Computed values

LaTlP₂S₆ (#14); r2SCAN+U, at the ground state's structure; estimated E_C − E_5d(Ce³⁺) 0.33 eV
Ba2TaN3 (C2/c); HSE06+D3; computed E_gap 3.0 eV
Cu₃RbS₂ (#164); the study of doping limits (r2SCAN+rVV10, against HSE06's band edges); p-type doping limit above the VBM -0.11 eV; n-type doping limit below the conduction band minimum 0.48 eV
InLuO₃ (#73); r2SCAN, for its lowest face; γ_s 1.05 J m⁻²; surface IP 6.06 eV
Zn4BeS5 (I-4), (210) surface; r²SCAN; ΔE_ads of undissociated H₂ at the r²SCAN level -0.07 eV
β-Ga₂Se₃; HSE06; computed minimum direct band gap 1.94 eV; computed fundamental gap including spin–orbit effects 1.88 eV; vs experiment: band gap 1.98 eV (β, 300 K, electrical), band gap 2.04 eV (β, 77 K, indirect, electroabsorption)
LaCu9Zn2 (I41/amd); r²SCAN; computed E_gap 0.0 eV
In31TcTe16Se32 (Cm); r2SCAN+rVV10; modulus of elasticity in shear 11 GPa; elastic modulus 27 GPa
Hg₅Gd (#65), (131) slab; r²SCAN; surface energy per unit area 0.5 J m⁻²
ZnAlBS4 (I-4); r2SCAN+rVV10; bulk modulus B_0 70 GPa
LiIn5O8 (F-43m); r2SCAN+rVV10; V/N 13 Å^3/atom
Sn₂Hg₃Ag₄Se₉ (#1); r2SCAN+rVV10; shallow-donor binding energy in the hydrogenic effective-mass approximation 8.5 meV; donor Bohr radius 54.3 Å; ε_static (point-charge screening) 15.7
K2ZrGe2O7 (C2/c); r²SCAN; density 4.08 g/cm3; formation energy ΔE_cp relative to the most competing phases -43 meV/atom; cohesive energy 5.35 eV/atom
B1 MgS, (100) slab; r2SCAN+rVV10; ionization energy 5.7 eV
Zr3TiO8 (I-42m); HSE06; computed minimum direct band gap 5.20 eV; computed fundamental gap including spin–orbit effects 5.13 eV
cubic BaZrO3 (Pm-3m); HSE06; computed minimum direct band gap 4.97 eV; vs experiment: smallest direct gap 4.89 eV (cubic perovskite, UV-visible transmittance)